Crystal; Symmetry; System; measured; Functional; Remark; Result
Li2K2SSe; P4mm, tetragonal; -; -; PET-MAD-S 1.6 (machine-learned potential); -; volume per atom 23 Å³/atom
HfZrSe2Te2; Cm; -1.5% biaxial strain in the (100) plane; -; HSE06+D3(BJ); -; volume per atom 25 Å³/atom
BaSrAg2P2; P-3m1; -2.4% biaxial strain in the (0001) plane; -; PBEsol+SOC; -; "strain-induced change in total energy 13.40 meV/atom; average of the two in-plane principal stresses (tension taken as positive) -3.768 GPa"
rock-salt TaC; -; -1% biaxial strain in the (110) plane; -; PET-OMat-S (machine-learned potential); without LO-TO splitting; top zone-centre optical mode 550 cm-1
Mo2N; P6_3/mmc, hexagonal; -; Mo2N (phase not stated): band gap 0 eV (a metal, no gap); TM; -; computed band-gap energy 0.0 eV
Mg2Pd3Sb; P-3m1; +2.4% biaxial strain in the (0001) plane, other dimensions held; -; PBEsol; doubtful; strain-induced change in total energy 15.04 meV/atom
CaZnHgF6; Imm2; -; -; SevenNet-l3i5 (machine-learned potential); -; ΔHf -2.5 eV atom⁻¹
Ti5WZn2; I4/mmm; -; -; rev-vdW-DF2; -; average DOS within approximately ±0.2 eV of the Fermi level 1.408 states/eV per atom
Ta5Si; R-3m, rhombohedral; -; -; N12-SX; -; computed band-gap energy 0.0 eV
BaCaO2; Pmma; -; -; PBEsol; -; maximum phonon frequency at Γ (simulation cell) 505.1 cm-1
LaAgMg4In; P4/mmm; -; -; PET-OMAD-S (machine-learned potential); doubtful: the cell and its end members may not have kept one structure; alloy formation enthalpy from the P4/mmm parent compounds LaAgIn5 and LaAgMg5 -104.7 meV/atom
Sn3S2Se4; P3m1, trigonal; -1% uniaxial strain along [0001]; -; SevenNet-l3i5+D3(BJ) (machine-learned potential); -; min. optical phonon freq. at Γ (imag. as negative) 20.44 cm-1
SnCdBa; P6_3mc, hexagonal; -; -; PBEsol; -; ΔHf -0.6 eV atom⁻¹
Rh2TiHfBa2P4; C222, orthorhombic; -; -; AM05; -; volume per atom 21 Å³/atom
Cd3MgS2Se2; R3m, rhombohedral; at 6 GPa; -; HSE06; -; computed band-gap energy 2.0 eV
AgCu2Ga; P-6m2; -; -; r2SCAN; -; bulk modulus B0 121 GPa
ordered In0.25Ga0.75Sb; Pmm2, orthorhombic; -; In0.25Ga0.75Sb (alloy, F-43m): band gap 0.5 eV (polycrystal, 300 K, electrical and optical); LDA; -; computed band-gap energy 0.0 eV
AlB3As4; R3m; at 8 GPa; -; TPSS; -; computed band-gap energy 0.0 eV
Au3Cu3As2; Fmmm, orthorhombic; -; -; r2SCAN; -; ΔHf 0.4 eV atom⁻¹
Bi2STeCl2; P3m1; +2% uniaxial strain along [0001], other dimensions held; -; HSE06+D3; -; computed Eg (direct) 1.692 eV
SbNbO4; P2_1/c, monoclinic; -; -; r2SCAN; -; ΔHf -2.3 eV atom⁻¹
CaSiPAs; I2_12_12_1, orthorhombic; -; -; r2SCAN+D3(BJ); -; ΔHf -0.8 eV atom⁻¹
GaAgSe2; P-4m2, tetragonal; +2.4% uniaxial strain along [110]; unstrained GaAgSe2 (I-42d): volume 24.42 Å³/atom (diffraction); r2SCAN; -; volume per atom 25 Å³/atom
AlLiTe2O8; C2/m, monoclinic; -; -; PBEsol; -; bulk modulus B0 38 GPa
ZnAg2Au; P4/mmm, tetragonal; -; -; PET-OMAD-S (machine-learned potential); -; volume per atom 16 Å³/atom
KNa2As; Fm-3m; -; -; PBEsol; -; bulk modulus B0 23 GPa
L12 Co3Ti; -; -; -; LDA; -; magnetization M 0.6 μB per atom
ordered Ba0.5Sr0.5Au; P4/mmm, tetragonal; -; -; AM05; -; ΔHf -0.6 eV atom⁻¹
Co8N; Fm-3m, cubic; -; -; MACE-MPA-0 (machine-learned potential); without LO-TO splitting; top zone-centre optical mode 519 cm-1
MnP-type PdSi; Pnma; -3% biaxial strain in the (001) plane; -; HSE06; -; min. optical phonon freq. at Γ (imag. as negative) 101.9 cm-1
YMg2Sr; Fm-3m, cubic; -; -; WC; -; volume per atom 30 Å³/atom
MgS2; Pa-3, cubic; +1% biaxial strain in the (001) plane; -; PET-OMAD-S (machine-learned potential); -; "strain-induced change in total energy 1.489 meV/atom; average of the two in-plane principal stresses (tension taken as positive) 1.247 GPa"